Calculated properties

TiTaSi₄ (space group C2); r2SCAN+SOC; electronic density of states near the Fermi level (within about 0.4 eV): 0.389 states/eV per atom
TiNbO₄ (space group I4̄m2), (100) face, 7.8 Å slab; RPBE; vacuum work function: 3.53 eV
KAgSiO₃ (space group C2/c), (001) face, 7.5 Å slab; DFT (PBE); theoretical minimum direct band gap: 2.482 eV
lanthanum hexaboride (space group Pm3̄m), (110) face, 8.8 Å slab; DFT (PBEsol); vacuum work function: 5.05 eV; vs observed: work function = 2.84 eV (single crystal, (110) face, 300 K, field-emission retarding potential)
nickel monoaluminide (space group R3̄m), Cu_Ni defect, biaxial ε∥ = +1.6% in (0001) ({111} in cubic indices), 1/16 substitution; DFT (PBE); substitution energy: 0.56 eV
Si₂CGe (space group P4̄m2), ε_biaxial = -1%, strain plane (001) in the ordered-cell basis; DFT (PBE); lattice parameter along the a axis: 3.416 Å; lattice parameter c: 5.167 Å
GaVC₂ (space group R3m), (112̄0) face, 6.5 Å slab; DFT-LDA; E_vac − E_VBM: 4.57 eV
NiIr (space group P4/mmm), (110) face, 11.3 Å slab; DFT (PBE); electronic density of states near the Fermi level (within about 0.2 eV): 1.586 states/eV per atom
SiGe₅N₈ (space group Cc); DFT (PBEsol); Hill shear modulus: 96.02 GPa; modulus of elasticity (Hill average): 244.9 GPa
KLiAgI3 (space group Pmm2), neutral Li vacancy, 24-atom cell; DFT-LDA (remark: doubtful); total magnetic moment per cell: 0.001 Bohr magnetons; largest local magnetic moment (spin contribution): 0.000 Bohr magnetons
hafnium germanate (space group Cmmm), Si_Ge defect, 1 of 4 replaced; DFT (PBE); lattice parameter along the a axis: 6.523 Å; unit cell dimension b: 6.672 Å; lattice parameter c: 3.056 Å; mean dopant-site bond length (CN = 6): 1.858 Å; change in average atomic volume: -2.060 %
gamma-yttrium pyrosilicate, (010) face, 10.8 Å slab; rev-vdW-DF2 (remark: doubtful: it includes the strain energy of another functional's geometry); surface energy: 1.22 J m-2
chromium niobate (space group I4̄m2); DFT (PBE); electronic density of states near the Fermi level (within about 0.4 eV): 0.114 states/eV per atom; spin polarization near the Fermi level: 64.84 %; largest local magnetic moment (spin contribution): 2.759 Bohr magnetons
tungsten(VI) oxide (space group Pm3̄m), neutral Hᵢ defect, supercell of 32 atoms; DFT (PBE); maximum host-atom displacement: 0.005 Å
SnPtS₄ (space group P2/m); PBE+D3(BJ) (remark: doubtful); direction-averaged optical dielectric constant: 12.34; n_avg (long-wavelength limit, mean over directions): 3.512
InGa₂Al₂As₅ (space group Cm), Mg_Ga defect (site 1 of 2), 1 of 6 replaced; RPBE+D3 (remark: doubtful: it includes the strain energy of another functional's geometry); substitution energy: 0.14 eV